DFT results

[LDA] NiVSi (F-43m, cubic), (111)-plane biaxial strain: +1.5%: theoretical band gap = 0.00 eV
[r²SCAN] Cd₅Li₂ (P4/mbm, tetragonal), in the unit cell of Li₂Sn₅: theoretical band gap = 0.00 eV
[HSE06@PBE] NbTaK₂O₆ (P-31c, trigonal): theoretical band gap = 5.80 eV; vs experiment: KTa0.5Nb0.5O3 (alloy): band gap = 3.6 eV
[HSE06] Si₃H, two-dimensional (2D) nanosheet, -2% in-plane biaxial strain: theoretical band gap = 1.46 eV
[r²SCAN+D3(BJ)] Ga₂PSb (R3m, rhombohedral), pressurized to 8 GPa (remark: doubtful: the gap is so narrow that the bands may be crossed or inverted): theoretical band gap = 0.10 eV
[rev-vdW-DF2] VTa₃O₁₀ (Pm, monoclinic), in the unit cell of Ta₃NbO₁₀: theoretical band gap = 1.64 eV
[PBE+SOC] WC-type tantalum carbide: theoretical band gap = 0.00 eV
[GW (G0W0 from PBE)] Ge₃Si₅ (P3m1, trigonal), -1.5% (0001) biaxial strain, out-of-plane dimension fixed: theoretical band gap = 0.78 eV
[GGA-PBE] Sn₂CSe₆ (C222, orthorhombic), pressurized to 4.5 GPa: theoretical band gap = 0.00 eV
[AM05] Cs2PtC2 (P-3m1): theoretical band gap = 1.16 eV
[r²SCAN] NiTi₂Si₆ (I4/mmm, tetragonal): theoretical band gap = 0.00 eV
[GW (G0W0 from PBE)] zhangpeishanite (BaFCl): theoretical band gap = 8.04 eV
[HSE06@PBE] MgCd2Zn3Se6 (P31m), +2.4% uniaxial strain along [1-100]: theoretical band gap = 2.11 eV
[GW (G0W0 from PBE)] rutile titanium dioxide, applied [001]–[100] shear of +3%: theoretical band gap = 3.09 eV; vs experiment: unstrained TiO2 (rutile, P42/mnm): band gap = 3.03 eV
[r²SCAN+rVV10] BiSbS₃ (C2/m, monoclinic): theoretical band gap = 0.72 eV
[r²SCAN0] InGa₅P₆ (P3m1, trigonal): theoretical band gap = 2.87 eV